DFT results

According to PBEsol+SOC, MnRhPdGa (F-43m, no. 216) has a net moment of 1.09 μB/atom.
At the DFT (r2SCAN) level, VRhCoPt (Pmmm, no. 47) (remark: doubtful) shows a net moment of 0.19 μB/atom.
At the WC level, VCo (Pm-3m, no. 221) (-1.5% uniaxial strain along [111]) shows a net moment of 0.91 μB/atom.
According to BEEF-vdW, Co2AlGe (Fm-3m, no. 225) has a net moment of 0.30 μB/atom.
At the PBEsol+SOC level, Co2Pt2NiAl (C2/m, no. 12) (spins parallel) shows a net moment of 0.60 μB/atom.
At the DFT (PBEsol) level, K2VFCl4 (P4/mmm, no. 123) shows a net moment of 0.25 μB/atom.
At the DFT (LDA) level, RhNiAl (P3m1, no. 156) (remark: doubtful) shows a net moment of 0.00 μB/atom.
According to hybrid DFT (HSE06), Fe8Pt6CoPd (P-1, no. 2) (at 20 GPa) has a net moment of 1.93 μB/atom.
At the DFT (PBEsol) level, Mn4Fe4Pt (I4/mmm, no. 139) shows a net moment of 1.47 μB/atom.
At the DFT (r2SCAN) level, Mo4Cr3WMn4Al4 (P-43m) (remark: doubtful) shows a net moment of 1.08 μB/atom.
According to HSEsol, HfTi2Cr2N5 (R-3m, no. 166) (remark: not the ground state) has a net moment of 0.36 μB/atom.
According to hybrid DFT (HSE06), BaSrRu2O6 (Imm2) (-0.75% uniaxial strain along [001]) has a net moment of 0.40 μB/atom.
At the hybrid DFT (HSE06) level, BaCu3O4 (Cmmm) (-0.75% uniaxial strain along [100]) (remark: doubtful) shows a net moment of 0.12 μB/atom.
According to DFT (PBEsol), V2Cu3Ni3 (Pmmm, no. 47) (+3.6% uniaxial strain along [010]) has a net moment of 0.63 μB/atom.
According to DFT (LDA), CdMnSe2 (Cm, no. 8) has a net moment of 0.00 μB/atom.
At the DFT (PBEsol) level, WCo4Au4 (Cm, no. 8) shows a net moment of 0.37 μB/atom.
According to DFT (PBEsol), orthorhombic SrCuO2 has a net moment of 0.04 μB/atom.
At the DFT (r2SCAN) level, IrCo4Ni2 (R3m, no. 160) (-3% biaxial strain in the (0001) plane) shows a net moment of 1.29 μB/atom.
According to DFT (r2SCAN), Gd2C (R-3m, no. 166) (-1% uniaxial strain along [0001]) has a net moment of 5.18 μB/atom. When unstrained Gd2C (anti-CdCl2-type layered rhombohedral, R-3m) is measured, the saturation moment per atom is 5.2 μB (single crystal, 2 K, vibrating sample magnetometry).
At the hybrid DFT (HSE06) level, MnPdSb4 (P2/m, no. 10) (spins 90° spiral) shows a net moment of 0.00 μB/atom.
According to DFT (r2SCAN), NiFe2Se4 (C2/m, no. 12) (-2.25% biaxial strain in the (001) plane) has a net moment of 0.63 μB/atom.
According to DFT (r2SCAN), CmPt2 (Fd-3m, no. 227) (+0.5% uniaxial strain along [111]) has a net moment of 2.35 μB/atom.
At the hybrid DFT (HSE06) level, CoNi12Ag3 (P4/mmm, no. 123) (remark: doubtful: the cell isn't fully relaxed) shows a net moment of 0.73 μB/atom.
According to optB86b-vdW, ScTiCo2 (P4/mmm, no. 123) has a net moment of 0.22 μB/atom.